{"formula": "K7NaSn2Ge6", "sg": "Pa-3", "xc": "r²SCAN", "formation enthalpy [eV atom⁻¹]": -0.28}
{"formula": "Cs3AlCH2Te2", "sg": "Pbca", "case": "temperature: 300", "xc": "Boltzmann equation in r2SCAN", "r2SCAN average phonon linewidth-to-frequency ratio at 300 K [%]": 15.4}
{"formula": "CaAu2", "sg": "Imma", "xc": "phonons alone in r2SCAN, at 300 K", "electronic mean free path ℓ at T = 300 K calculated with r²SCAN [nm]": 12.7}
{"formula": "intermetallic LiLaMg₂", "sg": "No. 63", "xc": "r²SCAN", "modulus of rigidity [GPa]": 17, "modulus of elasticity [GPa]": 44}
{"formula": "intermetallic CdIn(301) surface", "sg": "No. 88", "xc": "r²SCAN", "vacuum work function [eV]": 3.97}
{"formula": "cinnabar mercury telluride", "xc": "r2SCAN+D4", "cell volume per atom [Å3/atom]": 31.5, "measured": "HgTe (F-43m): volume = 33.70 Å³/atom (diffraction)"}
{"formula": "Rb₁₂WO₆ (rubidium tungsten oxide)", "sg": "No. 148", "xc": "r²SCAN", "bulk elastic modulus [GPa]": 4}
{"formula": "Ag₅In₂O₆ (silver indium oxide)", "sg": "No. 162", "xc": "r²SCAN", "net magnetization [μ_B/atom]": 0.00}
{"formula": "SnGeSeS", "sg": "R3m", "xc": "r2SCAN+rVV10", "phononic thermal conductivity κph parallel to the crystallographic a axis at 300 K from the BTE at the r2SCAN level [W/m-K]": 6.76, "BTE-calculated b-direction phonon thermal conductivity κph at 300 K in r2SCAN [W/m-K]": 6.76, "lattice thermal conductivity along [001] at 300 K obtained by solving the BTE with r2SCAN force constants [W/m-K]": 0.95, "thermal-conductivity-weighted median phonon mean free path at 300 K from r2SCAN BTE calculations [nm]": 28.9, "mean κ_lat at 300 K with no phonon–isotope scattering (r2SCAN phonon BTE) [W/m-K]": 4.93, "four-phonon contribution to the total scattering rate of heat-carrying phonons at 300 K (BTE, r2SCAN) [%]": 6.5}
{"formula": "Mn4Co8ZnGaSn2", "sg": "P4/mmm", "xc": "r²SCAN", "cell volume per atom [Å3/atom]": 12.4}
{"formula": "perovskite praseodymium scandate", "xc": "HSE06", "remark": "4f levels left out", "calculated direct band gap [eV]": 6.10, "measured": "band gap = 4.74 eV"}
{"formula": "AlVS4", "sg": "I222", "xc": "r2SCAN+rVV10", "modulus of rigidity [GPa]": 11, "modulus of elasticity [GPa]": 27}
{"formula": "ZrNb5C5", "sg": "C2/m", "xc": "r²SCAN", "relative spread of the superconducting gap Δk across the Fermi surface in r2SCAN [%]": 75, "clean-limit coherence length (r2SCAN) [nm]": 245, "intrinsic London penetration depth calculated with r²SCAN [nm]": 68, "electron–phonon coupling constant times mean square phonon energy in r2SCAN [meV²]": 833, "logarithmic average phonon frequency ω_log in r2SCAN [meV]": 29.7}
{"formula": "KB₃S₅", "sg": "No. 1", "xc": "r2SCAN+rVV10", "bulk elastic modulus [GPa]": 30}
{"formula": "MoAlSi", "sg": "P3112", "xc": "r²SCAN", "net magnetization [μ_B/atom]": 0.00}
{"formula": "Li₆Al₂Si (lithium aluminum silicide)", "sg": "No. 164", "case": "(0001) facet", "xc": "PBEsol", "surface energy σ [J m-2]": 0.66}
{"formula": "defect chalcopyrite HgGa2S4", "sg": "I-4", "xc": "r2SCAN+rVV10", "cell volume per atom [Å3/atom]": 22.4, "measured": "volume = 22.21 Å³/atom (diffraction)"}
{"formula": "zinc silicon arsenide", "sg": "No. 115", "xc": "G0W0 from r2SCAN, with spin-orbit coupling where it matters, averaged at 300 K, over all directions", "avg. mh* at the G0W0 level [m0]": 0.31}
{"formula": "red lead", "sg": "No. 135", "xc": "strained cells' levels (r2SCAN, without spin-orbit coupling)", "deformation potential E_def of the valence band [eV]": 1.2}
{"formula": "ferroelectric barium aluminate", "xc": "r²SCAN", "modulus of rigidity [GPa]": 42, "modulus of elasticity [GPa]": 109}
{"formula": "PbTi₃O₇ (lead titanium oxide)", "sg": "No. 11", "case": "(110) facet", "xc": "r²SCAN", "surface energy σ [J m-2]": 0.70}
{"formula": "LiBO2", "sg": "R-3m", "xc": "r²SCAN", "calculated energy gap [eV]": 5.05, "measured": "LiBO2 (P21/c): optical gap = 7.56 eV (vacuum-UV transmission cutoff)"}
{"formula": "Co₂WTiNaAs₃", "sg": "No. 156", "case": "temperature: 300", "xc": "Boltzmann equation in r2SCAN", "Tr(κL)/3 at 300 K from DFT (r2SCAN) and the Boltzmann transport equation [W/m-K]": 7.65, "minimum over directions of the r2SCAN lattice thermal conductivity (LTC) at 300 K [W/m-K]": 1.26, "κL,max/κL,min (r2SCAN, 300 K)": 8.6, "r2SCAN average phonon linewidth-to-frequency ratio at 300 K [%]": 0.8, "wave-like tunneling fraction of the lattice thermal conductivity at 300 K from the Boltzmann transport equation with r2SCAN [%]": 1.32}
{"formula": "CsTi4Ge2Si2Te4", "sg": "C222", "xc": "the Boltzmann equation for a metal (on r2SCAN's electron-phonon coupling, with PBEsol's spin-orbit correction)", "r2SCAN electron mean free path at 300 K, including any spin-orbit correction [nm]": 11.6, "resistivity due to phonon scattering at 300 K, calculated with the r2SCAN functional and any correction for spin-orbit interaction [μΩ cm]": 27.44, "r2SCAN square-wire resistivity ρ (w = 8 nm, T = 300 K, any SOC correction included) [μΩ cm]": 29.4, "electron transport relaxation time τtr at 300 K (Drude model, r2SCAN, incl. any SOC correction) [fs]": 25.8, "ρ_max/ρ_min over crystal directions": 118.35, "phonon-limited resistivity along the most conductive direction at 300 K [μΩ cm]": 18.34}
{"formula": "Mg2Zn5Al2O14H14Br4Cl2F4", "sg": "P-1", "xc": "r2SCAN+rVV10", "energy relative to competing phases [meV/atom]": 31}
{"formula": "Ca6Sn2NH", "sg": "Fm-3m", "case": "temperature: 300, mass of: H, mass: 19.0", "xc": "Boltzmann equation in r2SCAN, with H's mass set to 19", "off-diagonal share of the phonon thermal conductivity at 300 K from r2SCAN Boltzmann transport with one atomic species assigned a different mass [%]": 7.31, "Γ_4ph/Γ_total of heat-carrying phonons at 300 K (r2SCAN, BTE, mass of one element changed) [%]": 14.9, "mean free path Λ50 at which the normalized cumulative κ_lat reaches 0.5 (r²SCAN BTE, one element's mass modified, T = 300 K) [nm]": 17.0, "BTE-calculated LTC along the a axis at 300 K using r2SCAN with one element assigned a different mass [W/m-K]": 3.35, "κL along b at 300 K (r2SCAN, phonon BTE, modified mass for one element) [W/m-K]": 3.35, "r²SCAN Boltzmann transport lattice thermal conductivity κ_lat along c at 300 K with an artificial mass for one element [W/m-K]": 3.35}
{"formula": "Be2GeO4", "sg": "Pmn21", "xc": "r²SCAN", "cell volume per atom [Å3/atom]": 9.3}
{"formula": "holmium dodecaboride", "sg": "No. 225", "xc": "r²SCAN", "bulk elastic modulus [GPa]": 226}
{"formula": "V₂BaP₂O₈", "sg": "No. 148", "case": "temperature: 300", "xc": "Boltzmann equation in PET-OMat, on a structure that the potential relaxed and DFT didn't", "relative coherence contribution to the lattice thermal conductivity at 300 K (BTE, machine-learned potential) [%]": 14.25, "proportion of heat-carrying phonon scattering due to 4-phonon interactions at 300 K (Peierls-Boltzmann equation, machine-learning force field) [%]": 11.2, "phonon mean-free-path at a normalised accumulated thermal conductivity of 0.5 at 300 K (Peierls–Boltzmann equation, ML interatomic potential) [nm]": 4.4, "κL along a at 300 K (MLIP, BTE) [W/m-K]": 2.72, "κph,b (300 K, MLIP + BTE) [W/m-K]": 2.72, "c-axis lattice thermal conductivity at 300 K from the Boltzmann transport equation with a machine-learned potential [W/m-K]": 1.03}
{"formula": "TiSeS₂", "sg": "No. 11", "xc": "rev-vdW-DF2", "formation enthalpy [eV atom⁻¹]": -1.02}
{"formula": "SrLi₂SiTe₄", "sg": "No. 152", "xc": "r2SCAN+rVV10", "formation enthalpy [eV atom⁻¹]": -0.96}
{"formula": "TiMo₂C₃ (titanium molybdenum carbide)", "sg": "No. 194", "xc": "r²SCAN", "modulus of rigidity [GPa]": 229, "modulus of elasticity [GPa]": 559}